Within DFT-PBE, anatase titanium dioxide (+1% (001) biaxial strain) is found to have a mean atomic volume of 11.8 Å³/atom. As measured, unstrained TiO2 (I41/amd) has a volume of 11.36 Å³/atom (diffraction).